Simulation summary

Formula	Space group	Case	Method	Remark	Result	experiment
WCoNi2	Pmmm	-	LDA (VWN)	not the ground state	mean density of states in a window of roughly ±0.4 eV centred on E_F 1.234 states/eV per atom; maximum atom-resolved spin moment 0.001 μB	-
zinc-blende SiGe	F-43m	-	GFN1-xTB (tight binding)	-	mean atomic volume 23.1 Å3/atom	-
SrMnZnSb2	Pnma	-	PBE	-	maximum atom-resolved spin moment 3.690 μB	-
CoZn	P-6m2	-	SCAN	-	net magnetic moment μ 0.88 μB per atom	-
ZnTe	F-43m	-	r2SCAN	-	mean atomic volume 28.6 Å3/atom	volume 28.22 Å³/atom (diffraction)
hexagonal tungsten mononitride	P-6m2	-	PBE	-	mean atomic volume 10.3 Å3/atom	volume 10.23 Å³/atom (diffraction)
GaAlN2	P3m1	-	PBE+D3	-	enthalpy of formation -1.00 eV per atom	-
Pb6S5Se	P-6m2	-	PBEsol	-	CBM effective mass 0.27 m0	-
KAuS	Cmcm	-	AM05	-	CBM effective mass 0.50 m0	-
ZrSSe	R3m	lattice parameters set to SnSSe values	PBE	-	mean distance to the closest neighbouring atom 2.627 Å; mean bond length between the Zr site and its 6 nearest neighbours 2.654 Å	-
SnZn2O3	P63mc	-	PBE	-	hole conductivity effective mass (directional harmonic mean) 1.757 m0	-
SnGeSi	Cm	+1.6% (001) biaxial strain	r2SCAN	-	calculated bandgap 0.21 eV	-
Li4TeO5	P-1	-4.5% biaxial strain in the (010) plane, other dimensions held	MACE-MPA-0 (machine-learned potential)	-	strain energy E_s 31.14 meV/atom; mean biaxial stress (tension positive) -13.11 GPa	-
Sb4S3Se3	Pm	+2.4% (001) biaxial strain, out-of-plane dimension fixed	PBE+D3(BJ)	-	mean distance to the closest neighbouring atom 2.604 Å; shortest bond length from Sb to its first coordination sphere 2.486 Å; distance from antimony to the furthest atom in its first coordination sphere 3.397 Å	-
FeScO3	R32	-	rigid-ion Morse (force field)	not the ground state; without LO-TO splitting	highest phonon wavenumber at q = 0 (without LO–TO splitting) 815 cm-1	-
indium phosphide	-	-	PBE	-	calculated E_g^dir 0.441 eV	band gap 1.35 eV (300 K)